## LiRh2Sn (space group Fm-3m)
DFT-PBE results
density: 9.25 g/cm³
energy above competing phases: -172 meV/atom
cohesive energy: 4.61 eV/atom
states at Fermi level: 0.33 per eV per atom

## LuBi2O4I (space group P4/mmm)
DFT-HSE06 results
calculated least direct gap: 2.75 eV

## Cd(OH)Cl (space group P63mc)
DFT-HSE06 results
calculated least direct gap: 4.06 eV

## CaLaO(BO3) (space group R3)
DFT-HSE06 results
calculated band gap: 5.6 eV

## Li3AuS2 (space group Ibam)
r2SCAN+rVV10, averaged at 300 K results
mean hole mass: 0.47 mₑ

## Ba2Ga2I (space group P63/mmc)
r2SCAN+rVV10, from the Fermi surface results
mean plasma frequency: 2.03 eV

## Li2Rh2Se3S (space group P3m1), temperature: 300, bands: hse06, carriers: holes, doping: 19
r2SCAN's bands fitted to HSE06's (with spin-orbit coupling) results
band gap of the bands used, in HSE06 with spin-orbit coupling: 1.44 eV

## Ti3BC2 (space group R-3m)
DFT-r2SCAN results
remark: the magnetic order is undecided
largest atomic moment: 0.21 μB
magnetisation: 0.00 T
size of the spin polarisation at Fermi level: 0.0 %
lead of parallel spins over the best other order: 0.0 meV per magnetic atom

## Na3NbO4 (space group R3m)
DFT-r2SCAN results
remark: without LO-TO splitting
highest zone-center phonon: 778 cm⁻¹

## matlockite-type BiOI
G0W0 with spin-orbit coupling results
calculated band gap: 2.4 eV
measured: band gap 1.8 eV (PbFCl type, approximate)

## Sr3Sc2O5I2 (space group Cmcm)
DFT-r2SCAN results
formation energy: -3.1 eV per atom

## LuScW2N6 (space group Pc)
r2SCAN+rVV10 results
lowest optical vibration at Γ: 65 cm⁻¹
highest vibration at Γ, with the longitudinal shift: 970 cm⁻¹

## BeCrO4 (space group I-4)
DFT-r2SCAN results
density: 2.33 g/cm³
energy above competing phases: -1 meV/atom
cohesive energy: 5.22 eV/atom

## Na2Li2CaP2 (space group R-3m), start: r²SCAN
GW (G₀W₀@r2SCAN) results
calculated band gap: 2.4 eV

## CaCu2Si2 (space group I4/mmm)
phonons alone in r2SCAN, at 300 K results
mean free path of electrons at 300 K in r2SCAN: 14.8 nm

## Ag3Co(CN)6 (space group P-31m)
DFT-r2SCAN results
remark: without LO-TO splitting
highest zone-center phonon: 2266 cm⁻¹
measured: highest zone-centre phonon 2205 cm⁻¹ (80 K, Raman spectroscopy)

## NiRuP4 (space group P21)
r2SCAN, of the electrons alone, at long wavelengths results
refractive index: 5.359
birefringence: 0.459

## HoCu3Cl6 (space group P31m)
DFT-HSE06 results
remark: 4f levels left out
calculated least direct gap: 4.23 eV

## LuOAt (space group Pmmn)
r2SCAN+D4 results
formation energy: -2.8 eV per atom

## Cs2KSb (space group F-43m)
r2SCAN+rVV10 results
formation energy: -0.6 eV per atom

## KAgS (space group Cmcm)
DFT-HSE06 results
volume: 28 Å³ per atom

## tetragonal YOCl (space group P4/nmm)
vdW-DF3-opt2 results
formation energy: -3.4 eV per atom
measured: formation enthalpy -1005 kJ/mol (powder, 298 K, solution calorimetry in 4 N HCl)

## lucabindiite (KAs4O6Cl)
r2SCAN with spin-orbit coupling results
spin splitting at the valence edge in r2SCAN: 0.000 meV
Rashba coefficient of the valence edge in r2SCAN: 0.00 eV Å
split-off energy of the conduction edge in r2SCAN: 0.105 eV
spin splitting at the conduction edge in r2SCAN: 0.000 meV
Rashba coefficient of the conduction edge in r2SCAN: 0.00 eV Å

## Li8GeO6 (space group R-3)
DFT-HSE06 results
formation energy: -1.9 eV per atom